According to evGW0@r2SCAN, CuCdHgGaTe4 (I-4) has a theoretical direct band gap of 0.836 eV.
At the HSE06 level, SrAg2SeTe (P3m1) (+1.5% biaxial strain in the (10-10) plane) shows a theoretical direct band gap of 1.108 eV, a strain energy Es of 2.795 meV/atom and a ⟨σ∥⟩ (tension positive) of 1.083 GPa.
At the HSE06+D3(BJ) level, In4Sn3PbTe4 (Pm) (at the lattice parameters of In4PbGe3Te4) shows a theoretical direct band gap of 0.258 eV.
At the DD-PBE0 level, CTe2 (Pbcn) (-1.2% biaxial strain in the (001) plane) shows a theoretical direct band gap of 1.705 eV.
At the HSE06+D3(BJ) level, α-nitrogen (N) (under +0.75% shear between [001] and [110]) shows a theoretical direct band gap of 9.463 eV. When N2 (Pa-3) is measured, the optical gap is 8.5 eV (film, 6 K, VUV absorption).
At the r2SCAN+rVV10 level, Ba2FeCuO4 (C2/m) (at 4.5 GPa) shows a theoretical direct band gap of 1.472 eV.
According to PBE0, zinc-blende SiGe (F-43m) (+1% uniaxial strain along [001]) has a theoretical direct band gap of 3.265 eV.
According to HISS, β-Mg2V2O7 (uniaxially strained by +1% along [010], zero transverse strain) has a theoretical direct band gap of 5.426 eV, a directionally averaged hole effective mass (harmonic mean) of 3.204 m₀, a strain energy Es of 0.548 meV/atom and a σ_uniaxial (tensile > 0) of 1.425 GPa.
At the HSE06 level, Mg4Zn3CdSe8 (C2) (uniaxially strained by +4.5% along [001], zero transverse strain) shows a theoretical direct band gap of 2.554 eV, a directionally averaged hole effective mass (harmonic mean) of 0.470 m₀, a strain energy Es of 12.99 meV/atom and a σ_uniaxial (tensile > 0) of 3.602 GPa.
At the MS-PBEl level, Sc4InAl2N7 (R-3m) (at 1.5 GPa) shows a theoretical direct band gap of 1.889 eV.
According to r2SCAN, V4CrSe4 (I4/m) has a theoretical direct band gap of 0.505 eV.
According to DD-PBE0+SOC, C15Bi2O15W3 (P-1) (at 0.5 GPa) has a theoretical direct band gap of 2.903 eV.
At the DSH level, C16H4Cl4N4 (P-1) (at 2 GPa) shows a theoretical direct band gap of 2.965 eV.
At the HSE06 level, MgCd4O5 (I4/m) (uniaxial [100] strain of +1%) shows a theoretical direct band gap of 2.532 eV, a strain energy Es of 0.486 meV/atom and a σ_uniaxial (tensile > 0) of 1.355 GPa.
According to OFR2, NaGaHfTe4 (Cm) (remark: doubtful: the gap is so narrow that the bands may be crossed or inverted) has a theoretical direct band gap of 0.480 eV.
At the PBEsol level, CsRbK2Ca4Bi4 (I4mm) shows a theoretical direct band gap of 1.107 eV.